spinel ZnCr2S4 (Fd-3m) was studied in DFT-PBE, where its largest local spin magnetic moment μ_spin equals 2.724 μ_B.

Within PET-OMat-S (machine-learned potential), Br3GaIn3 (Pm-3m) (remark: without LO-TO splitting) is found to have a highest-frequency Γ mode without LO–TO splitting of 111 1/cm.

Within DFT-r2SCAN, Al2AuCoTl2 (R-3m) is found to have a density of states N(E) averaged over approximately E_F ± 0.2 eV of 0.510 states/eV per atom.

AlLaS8Ta2 (Cm) (-2% biaxial strain in the (001) plane) was studied in DFT-PBE, where its maximum distance from La to its first-shell neighbors equals 3.075 Å and its strain along the (001) plane normal equals 1.909 %.

TiF2Cl2 (Cmmm) (+1% biaxial strain in the (010) plane, other dimensions held) was studied in rev-vdW-DF2, where its E_strain equals 1.697 meV per atom and its average in-plane normal stress (+ tensile, − compressive) equals 1.528 GPa.

GeHfSiTa (Pmmm) was studied in DFT-PBEsol (remark: doubtful: it includes the strain energy of another functional's geometry), where its E_f equals -0.37 eV atom⁻¹.

AlSb (aluminum antimonide) was studied in DFT-r2SCAN, where its calculated band gap equals 1.49 eV. When it is measured, the band gap is 1.6 eV (sphalerite, 298 K).

BAs (P63/mmc) (+3% biaxial strain in the (0001) plane, other dimensions held) was studied in DFT (LDA), where its lowest zone-center optical phonon frequency (negative if imaginary) equals 23.82 1/cm.

Within PBE+U, LiMnGaF6 (P321) is found to have an E_f of -3.04 eV atom⁻¹.

Within PET-OMAD-S (machine-learned potential), clinoenstatite (MgSiO3) (P21/c) (+1.12% shear strain between [010] and [001]) is found to have an E_strain of 0.303 meV per atom and a shear stress τ of 0.821 GPa.

Within DFT (LDA), MgGeN2 (magnesium germanium nitride) (P3m1) (on the lattice of MgSiN2) is found to have a bulk modulus B of 209 GPa.

open-framework Si (Si24) (Cmcm) (+3% biaxial strain in the (100) plane, other dimensions held) was studied in DFT-PBEsol, where its reciprocal of the direction-averaged inverse hole effective mass equals 0.293 m0, its E_strain equals 23.89 meV per atom and its average in-plane normal stress (+ tensile, − compressive) equals 5.548 GPa. In experiments on unstrained Si (Fd-3m), the hole mass is 0.5 m_e (single effective mass).

Within DFT-PBEsol, Se5Sn3Te (P31m) (on the lattice of Pt3TeSe5) is found to have a nearest-neighbor distance averaged over all atoms of 2.652 Å and a mean distance between the tin site and the 6 closest atoms of 2.694 Å.

HfSSe (P2/m) (+2.25% biaxial strain in the (100) plane) was studied in DFT-HSE06, where its calculated band gap equals 1.26 eV.

GeSn2N4 (Pm) (at 6 GPa) was studied in HSE06+D3(BJ), where its calculated lowest direct bandgap equals 1.890 eV.

AgCrF6K2 (Fm-3m) was studied in DFT-PBE, where its largest local spin magnetic moment μ_spin equals 2.819 μ_B.

Na2KTe3 (P-62m) was studied in SevenNet-l3i5 (machine-learned potential) (remark: without LO-TO splitting), where its highest-frequency Γ mode without LO–TO splitting equals 129 1/cm.

BaSrTi2O6 (P4/mmm) (-3% biaxial strain in the (110) plane) was studied in rigid-ion Morse (force field), where its average volume per atom equals 11.9 A^3/atom.

Bi5In6Sb (Pmm2) (+2% biaxial strain in the (001) plane) was studied in DFT-PBE, where its E_strain equals 4.728 meV per atom and its average in-plane normal stress (+ tensile, − compressive) equals 1.210 GPa.

ilmenite (FeO3Ti) was studied in DFT-PBEsol (remark: doubtful: it includes the strain energy of another functional's geometry), where its E_f equals -2.29 eV atom⁻¹. As measured, it has a formation enthalpy of -295.6 kcal/mol (ilmenite, 298 K).

A sheet of PbBr2 was studied in DFT-r2SCAN, where its ionization potential equals 7.26 eV.

MoSSe (P63mc) (+1.6% uniaxial strain along [1-100]) was studied in PET-OMat-S+D3(BJ) (machine-learned potential) (remark: without LO-TO splitting), where its highest-frequency Γ mode without LO–TO splitting equals 437 1/cm. As measured, MoSSe (Janus 2H-type monolayer, P3m1) has a highest zone-centre phonon of 441 cm⁻¹ (monolayer, 298 K, Raman).

Within PW91, a two-dimensional structure of ordered ZrSe1.5S0.5 is found to have an ionization potential of 5.80 eV.

Within SevenNet-0 (machine-learned potential), Al2CoPt (P4/mmm) (remark: without LO-TO splitting) is found to have a highest-frequency Γ mode without LO–TO splitting of 347 1/cm.